Computed values

[PBE+D3(BJ)] ZrCl4 (zirconium chloride) in #13: V/N = 27 Å³/atom; vs expt.: volume = 27.82 Å³/atom (diffraction)